* Y2Mo3Si4 [P21/c]: DFT (PBE) volume 17 A^3/atom
* Rb₂TlSb₃ [R3m, no. 160]: HSEsol volume 36 A^3/atom
* TlAsTeO₆ [P312, no. 149]: r2SCAN meta-GGA volume 15 A^3/atom
* LiNbF6 [R-3]: r2SCAN meta-GGA volume 13 A^3/atom
* A15 Mo₃Re: r2SCAN meta-GGA volume 16 A^3/atom
* NiSn(BO₃)₂ [R3̄, no. 148]: r2SCAN meta-GGA volume 9 A^3/atom
* ZrTaNi₂Si₂ [P6̄2m, no. 189]: r2SCAN meta-GGA volume 14 A^3/atom
* LuZr₂B₂ [P6₃/mmc, no. 194]: r2SCAN meta-GGA volume 17 A^3/atom
* Li₃LuF₆ [Pmn2₁, no. 31]: r2SCAN meta-GGA volume 10 A^3/atom
* Ba₂CuTaO₆ [Fm3̄m, no. 225]: r2SCAN meta-GGA volume 13 A^3/atom
* Ag₂Y₂SnTe₅ [R3m, no. 160], NM calculation: r2SCAN meta-GGA volume 32 A^3/atom
* RaBaPbO₄ [P4/mmm, no. 123]: r2SCAN meta-GGA volume 18 A^3/atom
* RbBi₂IF₆ [C2/m, no. 12]: r2SCAN+rVV10 volume 19 A^3/atom
* rhombohedral cesium germanium trichloride: r2SCAN+rVV10 volume 31 A^3/atom
* Zr2CoAl3 [R-3m]: r2SCAN meta-GGA volume 17 A^3/atom
* InVF₆ [Imma, no. 74]: r2SCAN+U volume 19 A^3/atom
* TlP₆Cl [Pc, no. 7]: r2SCAN+rVV10 volume 24 A^3/atom
* Li₂Cr₂O₇ (lithium dichromate) [P3̄1m, no. 162]: r2SCAN meta-GGA volume 14 A^3/atom
* MnCoGe [P63mc]: r2SCAN meta-GGA volume 13 A^3/atom
* Ca₂Cu₆P₅ [I4/mmm, no. 139], NM calculation: r2SCAN meta-GGA volume 15 A^3/atom
* KVO₃ (potassium metavanadate) [C2/c, no. 15]: DFT (PBEsol) volume 17 A^3/atom; vs measured: KVO3 (Pbcm): volume = 15.87 Å³/atom (diffraction)
* Mn₂RuBr₇ [P2/c, no. 13]: r2SCAN+U+rVV10 volume 27 A^3/atom
* K2SnF6 [Fm-3m]: r2SCAN+U volume 17 A^3/atom
* PdTiCl6 [C2], no spin: r2SCAN+U+rVV10 volume 24 A^3/atom
* MnSiO₃ (manganese metasilicate) [P2₁/c, no. 14]: r2SCAN+U volume 12 A^3/atom; vs measured: volume = 11.39 Å³/atom (diffraction)
* ThO(TeO₃) [P2₁/m, no. 11]: r2SCANh volume 19 A^3/atom
* Ni₅Sb [C2/m, no. 12]: r2SCAN meta-GGA volume 12 A^3/atom
* KGdGeTe₄ [P2₁, no. 4]: r2SCAN+rVV10 volume 35 A^3/atom
* Li₅Ni₈Al₅O₁₈ [C2/m, no. 12]: r2SCAN+U volume 9 A^3/atom
* V₇O₃ [C2/m, no. 12]: r2SCAN meta-GGA volume 11 A^3/atom
* Ba₂Cu(PO₄)₂ [C2/m, no. 12]: HSE06 hybrid DFT volume 16 A^3/atom
* ScRe₂Si₂ [Pmmn, no. 59]: r2SCAN meta-GGA volume 16 A^3/atom